We ran r²SCAN+D3(BJ) on ordered SbSeI0.75Cl0.25 (Cm, no. 8) and found that its V/N is 32.1 Å³ per atom.
When Mg3BN3 (P4/mmm, no. 123) is calculated with PBEsol, the V/N is 10.7 Å³ per atom. In the lab, Mg3BN3 (P63/mmc) shows a volume of 12.46 Å³/atom (diffraction).
We ran optB86b-vdW on Ru3Ta (I4/mmm, no. 139) and found that its V/N is 14.6 Å³ per atom.
We ran PET-OMAD-S (machine-learned potential) on Ir3PtCu4 (P4/mmm) and found that its V/N is 12.9 Å³ per atom.
We ran rVV10 on ordered In0.25Al0.75P0.75As0.25 (P3m1, no. 156) and found that its V/N is 23.0 Å³ per atom.
We ran r²SCAN+SOC on GaIr7 (Fm-3m, no. 225) and found that its V/N is 14.2 Å³ per atom.
We ran PBEsol on ordered MoSi0.5Ge1.5 (Cm, no. 8) and found that its V/N is 14.4 Å³ per atom.
We ran MACE-MPA-0 (machine-learned potential) on CsAg2CeCl6 (R3) and found that its V/N is 30.6 Å³ per atom.
When Sc2C (P63/mmc, no. 194) is calculated with PBEsol, the V/N is 17.6 Å³ per atom.
When Fe5Ti (F-43m, no. 216) (under 5 GPa pressure) is calculated with OFR2, the V/N is 11.7 Å³ per atom.
We ran r²SCAN+D4 on Mg2SbAsO6 (Cmcm, no. 63) and found that its V/N is 12.8 Å³ per atom.
When Cs5AgCl4 (I4/mmm) (+1.6% uniaxial strain along [001]) is calculated with HSE06, the V/N is 46.7 Å³ per atom.
We ran PET-OMAD-S (machine-learned potential) on Pt3Au2 (P-3m1) (+2% biaxial strain in the (11-20) plane) and found that its V/N is 16.1 Å³ per atom.
When Bi2S2Te (I4/mmm, no. 139) is calculated with SevenNet-0 (machine-learned potential), the V/N is 27.4 Å³ per atom.
We ran r²SCAN-L on Cu4YCa (F-43m, no. 216) and found that its V/N is 17.1 Å³ per atom.
When In2Te5 (C2/m, no. 12) (under uniaxial strain of +2.25% in the [010] direction) is calculated with LDA, the V/N is 31.8 Å³ per atom. When unstrained In2Te5 (C2/c) is measured, the volume is 35.19 Å³/atom (diffraction).
When Ag3Ru3W2 (Amm2, no. 38) is calculated with PBEsol, the V/N is 15.0 Å³ per atom.
When Pt2RuV (P4/mmm, no. 123) is calculated with PBEsol, the V/N is 13.9 Å³ per atom.
When cadmoselite (CdSe) is calculated with PET-MAD-S 1.6 (machine-learned potential), the V/N is 28.8 Å³ per atom. Experimentally, it has a volume of 28.05 Å³/atom (diffraction).
When Lu4S (R-3m, no. 166) is calculated with r²SCAN+SOC, the V/N is 26.0 Å³ per atom.
We ran MACE-MPA-0 (machine-learned potential) on AlPd2Nb (P4/mmm, no. 123) and found that its V/N is 15.2 Å³ per atom.
When Al2GaP3 (P3m1, no. 156) (under uniaxial strain of -2.4% in the [0001] direction) is calculated with PET-OMAD-S+D3(BJ) (machine-learned potential), the V/N is 19.6 Å³ per atom.
We ran OFR2 on Ag8ScZr (P4/m, no. 83) and found that its V/N is 17.4 Å³ per atom.
When TiWN (C2/m, no. 12) is calculated with PBEsol, the V/N is 11.9 Å³ per atom.